{"compound": "Mo2CoB2", "space_group": "Immm, orthorhombic", "method": "the RPA on the volume (on r²SCAN's orbitals)", "V_RPA [A^3/atom]": 10.23}
{"compound": "SrCo2Ge2", "space_group": "I4/mmm, tetragonal", "method": "r2SCAN", "max. atomic moment [μB]": 1.34, "magnetisation μ0M [T]": 0.00, "magnitude of the spin polarization at the Fermi level [%]": 0.00, "magnetic energy difference ΔE = E_other − EFM (lowest-energy other order) [meV per magnetic atom]": -31}
{"compound": "CsRbSe3", "space_group": "Cmc21", "method": "r²SCAN+rVV10", "density ρ [g/cm^3]": 4.33, "E_compound − E_competing phases [meV per atom]": -4, "cohesive energy (E_coh) [eV per atom]": 2.94}
{"compound": "Y3SiS2", "space_group": "Immm, orthorhombic", "method": "r2SCAN", "density ρ [g/cm^3]": 4.39, "E_compound − E_competing phases [meV per atom]": -8, "cohesive energy (E_coh) [eV per atom]": 5.70, "DOS at EF [per eV per atom]": 0.26}
{"compound": "Ti6GeN", "space_group": "R-3m, rhombohedral", "method": "r2SCAN", "magnetic moment [Bohr magnetons per atom]": 0.00}
{"compound": "GeSi2Se6", "space_group": "C2/c", "method": "HSE06", "calculated bandgap [eV]": 2.05}
{"compound": "MgZr4O9", "space_group": "C2/m", "system": "(201) surface", "method": "r2SCAN", "remark": "may be polar", "surface energy per unit area [J m⁻²]": 1.36}
{"compound": "W2B3", "space_group": "Imm2", "system": "(114) surface", "method": "r2SCAN", "surface energy per unit area [J m⁻²]": 2.76}
{"compound": "Ca4Ni3C5", "space_group": "C2/m, monoclinic", "method": "r2SCAN", "shear elastic modulus [GPa]": 35, "Young's modulus [GPa]": 93}
{"compound": "Cu3AsSe2S2", "space_group": "C2, monoclinic", "method": "HSE06", "calculated minimum direct energy gap [eV]": 0.37, "calculated fundamental gap including spin–orbit effects [eV]": 0.23}
{"compound": "Li6Si2O7 (hexalithium disilicate)", "space_group": "P-421m, tetragonal", "method": "HSE06", "volume per atom [A^3/atom]": 9.6, "observed": "volume 9.68 Å³/atom (diffraction)"}
{"compound": "NaCl-type calcium monotelluride", "method": "HSE06", "calculated minimum direct energy gap [eV]": 3.53}
{"compound": "bonshtedtite (sodium iron carbonate phosphate)", "method": "r²SCAN+U", "formation energy from the elements [eV per atom]": -2.16}
{"compound": "stannite Cu2ZnSiTe4", "space_group": "I-42m", "method": "HSE06, with r²SCAN's spin-orbit correction", "calculated energy gap of the cell's light-absorbing material [eV]": 0.86, "observed": "band gap 1.47 eV (stannite, 300 K, direct)"}
{"compound": "Ni5SnAs", "space_group": "P4/mmm, tetragonal", "method": "r2SCAN", "density ρ [g/cm^3]": 9.03, "E_compound − E_competing phases [meV per atom]": -8, "cohesive energy (E_coh) [eV per atom]": 4.39, "DOS at EF [per eV per atom]": 0.70}
{"compound": "MnFeB3", "space_group": "Cmcm", "system": "u: 7.2, double counting: fixed, bands: pbesol, kelvin: 600", "method": "PBEsol+DMFT at 600 K with U = 7.2 eV and a fixed double counting, paramagnetic", "energy gap from paramagnetic DMFT [eV]": 0.0, "DMFT long-time local moment along one axis in the paramagnetic state, maximum over sites [μB]": 1.54, "largest equal-time local moment along one axis in DMFT [μB]": 2.36}
{"compound": "ZrMoN2", "space_group": "Pnma, orthorhombic", "system": "(012) slab", "method": "r2SCAN", "surface energy per unit area [J m⁻²]": 2.17}
{"compound": "HfZrO4 (hafnium zirconate)", "space_group": "P21, monoclinic", "method": "r2SCAN", "volume per atom [A^3/atom]": 11.3}
{"compound": "PdCr2O6", "space_group": "Pnnm, orthorhombic", "method": "PBEsol+DMFT at 600 K, paramagnetic", "largest equal-time local moment along one axis in DMFT [μB]": 2.33, "DMFT long-time local moment along one axis in the paramagnetic state, maximum over sites [μB]": 1.91, "paramagnetic bandgap Eg calculated with DMFT [eV]": 0.0}
{"compound": "Hg4SiS6", "space_group": "Cc, monoclinic", "system": "(001) slab", "method": "r2SCAN", "surface energy per unit area [J m⁻²]": 0.28}
{"compound": "GaAlSb2", "space_group": "R3m", "method": "HSEsol", "formation energy from the elements [eV per atom]": -0.24}
{"compound": "wurtzite LiBr", "space_group": "P63mc", "method": "the RPA on formation and cohesion (on r²SCAN's orbitals)", "cohesive energy E_coh from ACFDT-RPA [eV per atom]": 3.08, "RPA formation energy [eV per atom]": -1.79, "observed": "LiBr (NaCl type, Fm-3m): cohesive energy 3.23 eV per atom, formation enthalpy -83.9 kcal/mol, or -1.82 eV/atom (298 K)"}
{"compound": "P4N4F8", "space_group": "P21/c, monoclinic", "method": "diffusion Monte Carlo on cohesion (with LDA's fixed nodes, against r²SCAN+rVV10)", "DMC correction to the cohesive energy [eV per atom]": -0.11}
{"compound": "FeGa2Se4", "space_group": "P-42m, tetragonal", "system": "double counting: following, bands: r2scan, kelvin: 600", "method": "r²SCAN+DMFT at 600 K, paramagnetic", "DMFT long-time local moment along one axis in the paramagnetic state, maximum over sites [μB]": 3.78, "largest equal-time local moment along one axis in DMFT [μB]": 3.82}